First-principles data

We ran DFT (r2SCAN) on zinc-blende Si0.5Ge0.5 (F-43m, cubic) and found that its mean atomic volume is 21.3 Å³/atom.

When ZrNbN2 (P-6m2, hexagonal) (on the lattice of TiNbN2) is calculated with DFT (r2SCAN), the DOS within ~0.2 eV of E_F is 0.337 states/eV per atom and the ⟨v_F⟩ is 4.800 10⁵ m/s.

We ran GFN1-xTB (tight binding) on rutile TiO2 (P4_2/mnm, tetragonal) (-0.5% biaxial strain in the (001) plane) and found that its mean atomic volume is 9.2 Å³/atom. Experimentally, unstrained TiO2 (P42/mnm) has a volume of 10.41 Å³/atom (diffraction).

We ran WC on ordered Sn0.5Ge0.5 (F-43m, cubic) and found that its G_Hill is 30.14 GPa, its polycrystalline Young's modulus (Hill) is 75.86 GPa, its energy relative to the P-3m1 phase is -96.25 meV per atom, its ν_VRH is 0.258, its H_V (empirical estimate) is 4.552 GPa and its longitudinal sound velocity v_l (polycrystalline) is 4.123 km/s.

We ran DFT (PBEsol) on ordered GaP0.4As0.6 (R3m, rhombohedral) and found that its harmonic average of the effective mass of holes over crystal directions is 0.130 m_0.

We ran DFT (PBEsol) on Ti3Ni3Ga2B (Amm2, orthorhombic) and found that its DOS within ~0.2 eV of E_F is 0.745 states/eV per atom.

When Li4AgCuSb2 (R3m, rhombohedral) is calculated with DFT (PBE), the ΔH_f is -0.44 eV atom⁻¹.

We ran DFT (PBEsol) on Ga4Al2P3As3 (P3m1, trigonal) (-0.5% uniaxial strain along [11-20]) and found that its calculated minimum direct band gap is 0.752 eV.

We ran HSE06@PBE on a sheet of As2Se3 and found that its electron affinity is 4.12 eV.

We ran PBE+D3 on AlCl3 (C2/m) (-0.75% biaxial strain in the (001) plane) and found that its calculated minimum direct band gap is 5.175 eV.

We ran PET-OMAD-S (machine-learned potential) on VWSi4 (Cmmm, orthorhombic) (+1% uniaxial strain along [100], other dimensions held) and found that its E(ε) − E(0) is 1.640 meV per atom and its uniaxial stress (+ tensile, − compressive) is 4.003 GPa.

We ran DFT (PBEsol) on In3Ga (Cmmm) (-1.5% biaxial strain in the (100) plane) and found that its mean atomic volume is 23.1 Å³/atom.

We ran DFT (PBEsol) on ZrOSe (I-4m2) and found that its mean atomic volume is 19.8 Å³/atom.

We ran DFT (PBE) on V2Ni3C6 (Cmmm, orthorhombic) and found that its total magnetic moment per atom is 0.00 μB per atom.

We ran DFT (PBE) on Hf2ZrSnS8 (P-42m, tetragonal) (at 5 GPa) and found that its calculated bandgap energy is 0.69 eV.

We ran DFT (PBEsol) on CsScF4 (I-4m2, tetragonal) (on the lattice of CsGaF4) (remark: doubtful) and found that its mean nearest-neighbour distance is 2.083 Å and its ⟨d⟩ from the Sc site to its 4 NNs is 1.904 Å.

We ran PBEsol+D3 on CdHgPCl (Pmm2, orthorhombic) (+1.2% biaxial strain in the (010) plane) (remark: doubtful) and found that its harmonic average of the effective mass of holes over crystal directions is 0.487 m_0.

We ran DFT (r2SCAN) on ordered Ta0.25Nb0.75C (Pmmm, orthorhombic) and found that its calculated bandgap energy is 0.00 eV.

When YAlZrO5 (Amm2, orthorhombic) (at 6 GPa) is calculated with WC, the effective mass of electrons is 0.67 m_0.

When B6Sb (R-3m) is calculated with DFT (PBE), the mean atomic volume is 10.4 Å³/atom.

When Ti2TaC2Si (P6_3mc, hexagonal) is calculated with DFT (PBE), the DOS within ~0.4 eV of E_F is 0.311 states/eV per atom.

We ran DFT (PBEsol) on cubic Ag2O (Pn-3m) (-0.8% biaxial strain in the (110) plane) and found that its E(ε) − E(0) is -0.113 meV per atom and its ⟨σ_∥⟩ (tension positive) is 0.095 GPa.

We ran DFT (PBE) on In3AlP2As2 (Pmm2, orthorhombic) (-1.5% biaxial strain in the (001) plane) and found that its longest center-to-vertex distance in the In coordination polyhedron is 2.640 Å and its lattice strain Δd/d_0 of the (001) planes is 1.542 %.

We ran revTPSS on MnSiCO (Cm, monoclinic) (-1.5% biaxial strain in the (001) plane) and found that its harmonic average of the effective mass of holes over crystal directions is 1.114 m_0 and its highest spin magnetic moment among all atomic sites is 4.111 μB.